According to r²SCAN, GaBSi4Sb2 [I-4] has a density of 4.252 g/cm³, a mean distance to the nearest neighbour of 2.235 Å, a lattice constant a of 5.553 Å, a lattice constant c of 11.05 Å and a mean distance from the Sb site to its 4 nearest neighbours of 2.621 Å.
According to r²SCAN, Sn₄AuPt₃Ba₂ [P4̄m2] has a density of 10.30 g/cm³, a mean distance to the nearest neighbour of 2.894 Å, a lattice constant a of 4.810 Å, a lattice constant c of 10.67 Å and a mean distance from the Au site to its 4 nearest neighbours of 2.754 Å.
According to r²SCAN, SnHgBeSe₄ [I4̄] has a density of 5.830 g/cm³, a mean distance to the nearest neighbour of 2.359 Å, a lattice constant a of 5.864 Å, a lattice constant c of 10.67 Å and a mean distance from the Sn site to its 4 nearest neighbours of 2.557 Å.
At the r²SCAN level, Na₆Si₂O₇ [P2/c] shows a density of 2.624 g/cm³, a mean distance to the nearest neighbour of 1.872 Å, a lattice constant a of 8.328 Å, a lattice constant b of 5.228 Å, a lattice constant c of 10.15 Å and a β of the conventional cell of 118.8 °.
At the r²SCAN level, PbHf₃C₂ [P6₃/mmc] shows a density of 13.25 g/cm³, a mean distance to the nearest neighbour of 2.406 Å, a lattice constant a of 3.341 Å, a lattice constant c of 19.88 Å and a mean distance from the Pb site to its 12 nearest neighbours of 3.238 Å. In experiments on it, a = 3.336, c = 19.766 Å (polycrystal, Rietveld refinement).
At the r²SCAN level, MnIn₃Co₂S₈ [R3̄m] shows a density of 4.497 g/cm³, a mean distance to the nearest neighbour of 2.389 Å, a lattice constant a of 7.417 Å, a lattice constant c of 17.99 Å and a mean distance from the Co site to its 4 nearest neighbours of 2.320 Å.
According to r²SCAN, Bi₂TiSb [Cmc2₁] has a density of 9.598 g/cm³, a mean distance to the nearest neighbour of 2.981 Å, a lattice constant a of 4.008 Å, a lattice constant b of 10.66 Å, a lattice constant c of 9.520 Å and a mean distance from the Ti site to its 9 nearest neighbours of 3.031 Å.
According to r²SCAN, AlCoF₆ [R3̄] has a density of 3.725 g/cm³, a mean distance to the nearest neighbour of 1.817 Å, a lattice constant a of 4.895 Å, a lattice constant c of 12.88 Å and a mean distance from the Co site to its 6 nearest neighbours of 1.908 Å.
According to r²SCAN, ZnAgCuBr₄ [P1] (67% unlike-species pairs, P1 ordering) has a density of 4.779 g/cm³, a mean distance to the nearest neighbour of 2.445 Å, a lattice constant a of 8.056 Å, a lattice constant b of 8.212 Å and a lattice constant c of 10.05 Å.
At the r²SCAN level, ordered YFe₄Si₀.₅Ge₀.₅ [Immm] shows a density of 6.863 g/cm³, a mean distance to the nearest neighbour of 2.508 Å, a lattice constant a of 5.040 Å, a lattice constant b of 7.888 Å, a lattice constant c of 8.829 Å and a mean distance from the Fe site to its first shell of neighbours of 2.609 Å.
According to PBEsol, ordered Cs₀.₅Na₀.₅TaO₃ [Amm2] has a density of 7.783 g/cm³, a lattice constant a of 8.004 Å, a lattice constant b of 5.715 Å, a lattice constant c of 5.726 Å and a mean distance from the Cs site to its 12 nearest neighbours of 2.911 Å.
According to PBEsol, SnFeMn [Pnma] has a density of 8.764 g/cm³, a mean distance to the nearest neighbour of 2.581 Å, a lattice constant a of 5.281 Å, a lattice constant b of 4.161 Å, a lattice constant c of 7.916 Å and a mean distance from the Sn site to its 12 nearest neighbours of 2.793 Å.